Computed values

YbNi2Si2 (space group I4/mmm), (100) surface, 3.9 Å film; r2SCAN+SOC; work function Φ 4.14 eV
Sr$_2$SnSb$_2$ (space group P4/mbm); r2SCAN+SOC; calculated VBM–CBM gap 0.00 eV
Fe$_{11}$Si$_5$ (space group Pm$\bar{3}$m), Os$_{\mathrm{Fe}}$ defect (next to 3 Fe and 5 Si), sublattice concentration 1/22; GGA-PBEsol; substitution energy 0.74 eV
TiWCo$_4$Ru$_2$Al$_4$ (space group Pmm2); r²SCAN; net magnetization 0.19 μB/atom
NbVB(001) surface (space group I4/mmm), 19.5 Å thin film; HSE; calculated VBM–CBM gap 0.00 eV
Sn$_3$GeSSe$_7$ (space group P3m1), As$_{\mathrm{Se}}$ defect (site 6 of 7), sublattice concentration 1/21; r2SCAN+rVV10 (remark: doubtful: it includes the strain energy of another functional's geometry); substitution energy 1.82 eV
Zn$_5$S$_3$Te$_2$ (space group Cm), neutral Vac$_{\mathrm{Te}}$ defect (site 2 of 2), pure-element reservoirs, 30-atom supercell; r2SCAN+D4+SOC (remark: doubtful: it includes the strain energy of another functional's geometry); E$_{form}$ 2.87 eV
Ba$_4$PBiO (space group I4mm), neutral Bi$_{\mathrm{P}}$ defect, pure-element reservoirs, 35-atom supercell; MACE-MPA-0 (machine-learned potential); E$_{form}$ 0.05 eV
Mg$_3$La$_3$Ir$_2$Au(10$\bar{1}$0) surface (space group P$\bar{6}$2m), 13.1 Å thin film; SOGGA (remark: doubtful: it includes the strain energy of another functional's geometry); surface energy γ 1.08 J/m²
Ge2Sn2SeSTe2 (space group Pm, monoclinic); PBE0 (remark: doubtful: it includes the strain energy of another functional's geometry); ΔH$_{mix}$ relative to GeSnSTe (R3m) and GeSnSeTe (R3m) -1.316 meV per atom
TaIrSi (space group Pnma); r²SCAN; unit-cell edge length a 6.400 Å; lattice parameter b 3.780 Å; lattice parameter c 7.276 Å [expt.: a = 6.381, b = 3.787, c = 7.268 Å (diffraction, on the paper's own axes)]
Hf$_2$CSb (space group R$\bar{3}$m), B$_{\mathrm{C}}$ defect, sublattice concentration 1/7; GGA-PBEsol; substitution energy 0.51 eV
Ta$_4$AlGe (space group P4/mcc); GGA-PBEsol; DOS near E$_F$ (about ±0.4 eV) 0.605 states/eV per atom
ScCuIn(11$\bar{2}$0) surface (space group P6$_3$/mmc), 9.0 Å thin film; HSE; calculated VBM–CBM gap 0.00 eV
Zr3Cr2N5 (space group C2/m), (100) surface, 17.5 Å film; GGA-PBEsol; ⟨d$_{NN}$⟩ 2.090 Å; separation of the film's two opposite outermost atomic planes 16.46 Å; minimum interatomic distance 1.954 Å
MgMnGe(100) surface (space group P4/nmm), 9.6 Å thin film; DFT-LDA; DOS near E$_F$ (about ±0.2 eV) 0.726 states/eV per atom; spin polarization around the Fermi energy -13.63 %; maximum spin magnetic moment on a single atom 3.292 μB
V$_2$MoO$_6$(100) surface (space group P4$_2$/mnm), 4.7 Å thin film; r²SCAN; surface energy γ 1.18 J/m²
Sr$_3$Ga$_2$O$_6$(101) surface (space group I4/mmm), 7.6 Å thin film; HSE; calculated smallest valence-to-conduction band gap at the same k-point 3.542 eV
TiSnSSe$_3$, neutral Vac$_{\mathrm{S}}$ defect (3-fold site) in a sheet, pure-element reservoirs, 36-atom supercell; r²SCAN; E$_{form}$ 0.94 eV
K$_2$HgTe$_2$ (space group Ibam), Bi$_{\mathrm{Te}}$ defect, sublattice concentration 1/12; GGA-PBEsol; total spin moment m$_s$ of the cell 1 μB; maximum spin magnetic moment on a single atom 0.337 μB
Mg$_2$RuH$_6$(111) surface (space group Fm$\bar{3}$m), 15.2 Å thin film; SCAN; ionisation energy 5.58 eV
Ge$_{10}$SiC (space group Cm), neutral Vac$_{\mathrm{Ge}}$ defect (site 4 of 10), pure-element reservoirs, 36-atom supercell; HSE (remark: doubtful: it includes the strain energy of another functional's geometry); E$_{form}$ 2.92 eV
CuZn$_2$GaTe$_4$ (space group I$\bar{4}$2m), Bi$_{\mathrm{Te}}$ defect, sublattice concentration 1/16; HSE; substitution energy 1.95 eV
Sc$_6$P$_2$As$_3$Sb (space group C2/m); HSE; V/N 20.6 Å³ per atom